## ordered Ti0.2Zr0.8 (I4/m, tetragonal)
PBEsol results
remark: without LO-TO splitting
highest-frequency Γ mode without LO–TO splitting: 185 1/cm

## Hf4TiS6Se4 (P3m1), +1% uniaxial strain along [1-100]
PET-OMat-S+D3(BJ) (machine-learned potential) results
remark: without LO-TO splitting
highest-frequency Γ mode without LO–TO splitting: 330 1/cm

## Li3SbS4 (P-43m), +1% biaxial strain in the (001) plane, other dimensions held
PBEsol results
remark: without LO-TO splitting
highest-frequency Γ mode without LO–TO splitting: 389 1/cm

## HgCd3STe3 (R3m)
PET-OMat-S (machine-learned potential) results
remark: without LO-TO splitting
highest-frequency Γ mode without LO–TO splitting: 248 1/cm

## Hf2SnS4Se2 (P-3m1, trigonal), under +5.4% shear between [0001] and [1-100]
HSE06+D3 results
remark: without LO-TO splitting
highest-frequency Γ mode without LO–TO splitting: 328 1/cm

## ZrTa2Rh9 intermetallic (P-3m1, trigonal), +2% uniaxial deformation along [11-20]
PBEsol results
remark: without LO-TO splitting
highest-frequency Γ mode without LO–TO splitting: 249 1/cm

## TiNbV4 intermetallic (F-43m, cubic), with the lattice vectors of TiNbCr4
SevenNet-0 (machine-learned potential) results
remark: without LO-TO splitting
highest-frequency Γ mode without LO–TO splitting: 270 1/cm

## Li2SnSe3 (Imm2)
r²SCAN results
remark: without LO-TO splitting
highest-frequency Γ mode without LO–TO splitting: 353 1/cm

## BaCu2Si2N (I4/mmm, tetragonal)
MACE-MPA-0 (machine-learned potential) results
remark: without LO-TO splitting
highest-frequency Γ mode without LO–TO splitting: 709 1/cm

## platinum aluminum silicide PtAlSi (F-43m, cubic)
r²SCAN results
remark: without LO-TO splitting
highest-frequency Γ mode without LO–TO splitting: 296 1/cm

## LaRhSn3 (I4mm)
HSE06 results
remark: without LO-TO splitting
highest-frequency Γ mode without LO–TO splitting: 232 1/cm

## YSc2InN (P4/mmm)
LDA results
remark: without LO-TO splitting
highest-frequency Γ mode without LO–TO splitting: 500 1/cm

## magnesium platinum oxide MgPt3O8 (R-3m, rhombohedral)
r2SCAN+D3(BJ) results
remark: without LO-TO splitting
highest-frequency Γ mode without LO–TO splitting: 623 1/cm

## TiPt2S2Se4 (P3m1, trigonal), biaxially strained by -1.5% in the (0001) plane
GFN1-xTB (tight binding) results
remark: doubtful: it relaxed to a cell whose proportions differ from the given one's by over 8%; without LO-TO splitting
highest-frequency Γ mode without LO–TO splitting: 275 1/cm

## CuAu-type CuGaSe2
PET-OMAD-S+D3(BJ) (machine-learned potential) results
remark: without LO-TO splitting
highest-frequency Γ mode without LO–TO splitting: 264 1/cm
experiment: CuGaSe2 (I-42d): highest zone-centre phonon 257 cm⁻¹ (polarised infrared reflectivity)

## rubidium potassium silver arsenide RbKAgAs (P21/m, monoclinic)
PBEsol results
remark: without LO-TO splitting
highest-frequency Γ mode without LO–TO splitting: 226 1/cm